formula  symmetry  lab value  method  volume [Å³/atom]
hafnium zirconium tin sulfide Hf₂ZrSnS₈  Pm  -  PET-OMAD-S+D3(BJ) (machine-learned potential)  21
scandium titanium platinum nitride ScTi₂PtN  I4/mcm  -  PET-OMAD-S (machine-learned potential)  14
Al₂PSb  Pmn2₁  -  vdW-DF2  26
yttrium scandium aluminum nitride YSc₃AlN₅  Imm2  -  PBEsol  11
Pt2PdTe6  P-31m  -  SevenNet-0 (machine-learned potential)  26
rubidium lithium bromide RbLiBr₂  Immm  RbLiBr2 (Cmcm): volume = 31.56 Å³/atom (diffraction)  LDA  29
CuNi₂In intermetallic  Cmcm  -  r2SCAN  13
Mg2Ir2Li3Zn  C222  -  PBEsol  14
iridium nickel boride IrNi₃B₂  C2/m  -  PBEsol  10
tantalum lead selenide TaPbSe₂  Cmcm  TaPbSe2 (P-6m2): volume = 23.96 Å³/atom (diffraction)  MACE-MPA-0 (machine-learned potential)  25
chromium gallium sulfide CrGa₂S₄  P3̄m1  -  r2SCAN+rVV10  20
CoPt2Cu  R3m  -  PBEsol  13
stibnite Sb₂S₃  -  volume = 24.41 Å³/atom (diffraction)  rev-vdW-DF2  24
Fr₂WOCl₅  I4mm  -  r2SCAN+rVV10  30
iridium indium selenide Ir₄InSe₈  F4̄3m  -  r2SCAN  23
Hg₂Zn₃Se₂Te₃  R3m  -  HSE06  29